Simulation summary

Rb₄Ge₃B₆O₁₇ (space group Cc)
functional: r2SCAN
electron mass (normal to the ab plane): 0.54 m_e
electron mass (along a): 0.61 m_e
electron mass (along b): 0.62 m_e

La₅MgIr₃O₁₆ (space group P-1)
functional: r2SCAN
electron mass (along [1−10]): 11 m_e
electron mass (at 20° from c): 35 m_e

Li₄GaIrO₆ (space group C2)
functional: r2SCAN
electron mass (along b): 1.1 m_e
electron mass (along a): 1.2 m_e

CsNaMoS4 (space group P21/m)
functional: r²SCAN+rVV10
electron mass (along b): 0.75 m_e
electron mass (along a): 1.5 m_e
electron mass (normal to the ab plane): 6.7 m_e

Rb₃Re₂OBr₁₀ (space group I4/mmm)
functional: r²SCAN+rVV10
electron mass (in the ab plane): 16 m_e
electron mass (along c): 17 m_e

RbK(OH)Br (space group P2₁/m)
functional: r²SCAN+rVV10
electron mass (at 8° from a): 0.40 m_e
electron mass (along b): 0.42 m_e
electron mass (at 8° from the normal to the ab plane): 0.43 m_e

SrAl₂TiO₆ (space group C2/c)
functional: r2SCAN
electron mass (at 20° from the normal to the bc plane): 10 m_e
electron mass (along b): 35 m_e

C₃H₅N₅O₂ (space group C2/c)
functional: r²SCAN+rVV10
electron mass (along a): 5.6 m_e
electron mass (along b): 6.3 m_e

RbTaWO₆ (space group Imma)
functional: r2SCAN
electron mass (along a): 0.87 m_e
electron mass (along c): 3.3 m_e
electron mass (along b): 5.2 m_e

Li8P2Se (space group Immm)
functional: r2SCAN
electron mass (along a): 0.41 m_e
electron mass (along b): 0.42 m_e
electron mass (along c): 0.48 m_e

Bi₂O₂Se (space group C2/c)
functional: r²SCAN+rVV10
electron mass (at 11° from c): 0.20 m_e
electron mass (at 11° from the normal to the bc plane): 0.32 m_e
electron mass (along b): 0.60 m_e
expt.: Bi2O2Se (body-centred tetragonal, I4/mmm): electron mass 0.14 m_e (single crystal, in the basal plane, 10 K, ARPES)

Na₂Al₂ZrS₆ (space group C2/m)
functional: r2SCAN
electron mass (along a): 0.51 m_e
electron mass (along b): 0.79 m_e
electron mass (normal to the ab plane): 28 m_e